Simulation summary

orthorhombic BiIn [Pmmn, #59]
functional: PBEsol
volume per atom: 29 Å³/atom
experiment: BiIn (P4/nmm): volume 29.88 Å³/atom (diffraction)

sidorenkite (MnNa3CPO7), uniaxial strain ∥ [001]: +1%
functional: PBEsol
calculated energy band gap: 2.0 eV

rhombohedral ZnCdSeTe [R3m, #160]
functional: LDA
lowest q = 0 optical phonon frequency ν_opt (minus sign if imaginary): 38.85 cm^-1

rhombohedral Fe2NF [R-3m, #166]
functional: revPBE
calculated energy band gap: 0.0 eV

tetragonal RuW [P4/mmm, #123]
functional: PBEsol
remark: without LO-TO splitting
maximum zone-center phonon frequency (no LO-TO splitting): 214 cm^-1

GeSi11C2 [R3m], +2.4% biaxial strain in the (0001) plane
functional: GFN1-xTB (tight binding)
average DOS within approximately ±0.4 eV of the Fermi level: 0.110 states/eV per atom

moschelite (HgI), uniaxial strain ∥ [100]: +0.75%
functional: r2SCAN+D3(BJ)
remark: doubtful
hole effective mass (harmonic mean over directions): 0.583 m_e

orthorhombic ordered Ga0.25Al0.75As [Amm2, #38], ε_biax = +2.4% in the (100) plane, all other strains zero
functional: PW91
calculated energy band gap: 0.8 eV
experiment: unstrained Ga0.25Al0.75As (alloy, F-43m): band gap 2.0 eV (300 K, indirect, Schottky barrier photoresponse)

CuIn2 [P-3m1]
functional: PBE
volume per atom: 21 Å³/atom

tetragonal SnHfSr2O6 [P4/mcc, #124]
functional: MS2
remark: doubtful
me*: 0.45 m_e

WMoSb2 [P-6m2]
functional: PBEsol
average DOS within approximately ±0.2 eV of the Fermi level: 0.522 states/eV per atom
average electron speed at the Fermi level: 4.970 10⁵ m/s

hexagonal Zn3LuPAs2 [P-6m2, #187]
functional: LDA
remark: doubtful
hole effective mass (harmonic mean over directions): 0.132 m_e

cubic Cu3Ga [Pm-3m, #221]
functional: PBE
calculated energy band gap: 0.0 eV

hexagonal Pd10LaNa [P6/mmm, #191]
functional: PBE
average DOS within approximately ±0.4 eV of the Fermi level: 0.894 states/eV per atom

Ti2CoCu [P4/mmm], +1% biaxial strain in the (100) plane, other dimensions held
functional: PBEsol
mean nearest-neighbour distance: 2.581 Å
minimum first-shell coordination distance d_min of Cu: 2.654 Å
maximum first-shell bond length around copper: 3.143 Å

CaCu5-type Pt5Sr, using the CaPt5 cell parameters
functional: PBEsol
mean nearest-neighbour distance: 2.731 Å
mean distance d_avg of the 18 nearest atoms from the Sr site: 3.318 Å

triclinic TiCoLi2O4 [P-1, #2]
functional: rigid-ion Morse (force field)
volume per atom: 9 Å³/atom

orthorhombic AuTe2I [Pmma, #51]
functional: SCAN
remark: doubtful
average DOS within approximately ±0.2 eV of the Fermi level: 0.075 states/eV per atom

Sn2Hf2S7Se [P3m1], on the lattice of Sn2Pt2S7Se
functional: PBE+D3(BJ)
mean nearest-neighbour distance: 2.549 Å
mean distance d_avg of the 6 nearest atoms from the Hf site: 2.529 Å

Li6AsO5Cl [F-43m], +0.75% biaxial strain in the (001) plane
functional: PBEsol
volume per atom: 11 Å³/atom

monoclinic AlLuLa2O6 [Cm, #8]
functional: SevenNet-l3i5 (machine-learned potential)
volume per atom: 15 Å³/atom

monoclinic Mn2Ti4Ba3O15 [C2/m, #12]
functional: PBE+U
length of lattice vector a: 16.88 Å
cell parameter along the b axis: 3.920 Å
length of lattice vector c: 9.631 Å
interaxial angle β in the conventional cell: 103.1 degrees

monoclinic PtZrS4 [P2/m, #10], uniaxial strain ∥ [010]: -4.5%
functional: PBE0@PBE
calculated energy band gap: 1.9 eV

tetragonal TiLaO2S [P4/mmm, #123]
functional: rSCAN
average DOS within approximately ±0.2 eV of the Fermi level: 0.377 states/eV per atom

monoclinic InGa2BN4 [Cm, #8]
functional: LDA
calculated energy band gap: 1.3 eV

trigonal ordered ZnS0.875Se0.125 [P3m1, #156]
functional: LDA
me*: 0.16 m_e

monoclinic CrTi3CN3 [Cm, #8], uniaxial strain ∥ [001]: -1%
functional: r2SCAN
average DOS within approximately ±0.2 eV of the Fermi level: 0.291 states/eV per atom
DOS spin polarization near EF: -35.65 %
largest local spin magnetic moment μ_spin: 2.059 μB
E(ε) − E(0): 1.404 meV/atom
applied uniaxial stress (σ > 0 for tension): -4.868 GPa

rhombohedral ZnCs2SeSO6 [R-3m, #166], +0.5% (0001) biaxial strain
functional: LDA
calculated minimum vertical band gap: 3.739 eV

2H-WSe2 [P63/mmc, #194], +1.5% [1-100]/[0001] shear strain
functional: PBE+D3(BJ)
remark: without LO-TO splitting
maximum zone-center phonon frequency (no LO-TO splitting): 306 cm^-1
experiment: unstrained WSe2 (P63/mmc): highest zone-centre phonon 310 cm⁻¹ (resonant Raman scattering)

rhombohedral perovskite NiLaO3
functional: SCAN
average DOS within approximately ±0.2 eV of the Fermi level: 0.294 states/eV per atom

rhombohedral GaS [R3m, #160], uniaxial strain ∥ [0001]: +1.2%
functional: PBE0@PBE
calculated minimum vertical band gap: 3.258 eV
experiment: unstrained GaS (hexagonal, P63/mmc): smallest direct gap 3.05 eV

cubic HgNa3 [Fm-3m, #225], at p = 4.5 GPa
functional: PBEsol
length of lattice vector a: 7.100 Å
ρ: 5.003 g/cm3
mean nearest-neighbour distance: 3.074 Å
minimum first-shell coordination distance d_min of Na: 3.074 Å
maximum first-shell bond length around sodium: 3.074 Å
volumetric strain: -18.02 %
experiment: HgNa3 (α, Na3As type, P63/mmc) at ambient pressure: density 3.56 g/cm³ (307 K, X-ray density from lattice parameters)